Calculated properties

1. fcc Pd, under 6 GPa pressure: GGA-PBE atomic volume 15.0 Å³/atom; vs experiment: Pd (Fm-3m) at ambient pressure: volume = 14.71 Å³/atom (diffraction)